Simulation summary

Li2CdSnS4 (Pmn21) | r²SCAN (remark: without LO-TO splitting) | highest-frequency Γ mode without LO–TO splitting 396 1/cm
GeO2 (I-4m2) | r²SCAN (remark: without LO-TO splitting) | highest-frequency Γ mode without LO–TO splitting 956 1/cm; vs experiment: GeO2 (rutile-type, P42/mnm): highest zone-centre phonon 873 cm⁻¹ (300 K, micro-Raman spectroscopy)
tetragonal MoB | r²SCAN (remark: without LO-TO splitting) | highest-frequency Γ mode without LO–TO splitting 667 1/cm
Ti3O3N2 (Cmcm) | r²SCAN (remark: without LO-TO splitting) | highest-frequency Γ mode without LO–TO splitting 742 1/cm
α″-Fe8N | r²SCAN (remark: without LO-TO splitting) | highest-frequency Γ mode without LO–TO splitting 699 1/cm
CaMnFeF6 (P42nm) | r²SCAN+U (remark: without LO-TO splitting) | highest-frequency Γ mode without LO–TO splitting 475 1/cm
Ga4SbAs3 (P-43m) | r²SCAN+rVV10 (remark: without LO-TO splitting) | highest-frequency Γ mode without LO–TO splitting 256 1/cm
Ba2HfTiS6 (Fm-3m) | r²SCAN (remark: has imaginary modes; without LO-TO splitting) | highest-frequency Γ mode without LO–TO splitting 453 1/cm
BaCuO2 (Cmcm) | r²SCAN (remark: without LO-TO splitting) | highest-frequency Γ mode without LO–TO splitting 536 1/cm
Y3Bi5O12 (I-43m) | r²SCAN (remark: without LO-TO splitting) | highest-frequency Γ mode without LO–TO splitting 640 1/cm
SrY2TiN4 (Cmcm) | r²SCAN (remark: has imaginary modes; without LO-TO splitting) | highest-frequency Γ mode without LO–TO splitting 812 1/cm
Ba4CaTi5O15 (P4/mmm) | r²SCAN (remark: has imaginary modes; without LO-TO splitting) | highest-frequency Γ mode without LO–TO splitting 844 1/cm